Simulation summary

cassiterite (SnO2), +2% biaxial strain in the (001) plane by MACE-MPA-0 (machine-learned potential) => volume 12.9 Å³ per atom; vs observed: unstrained SnO2 (P42/mnm): volume 11.92 Å³/atom (diffraction)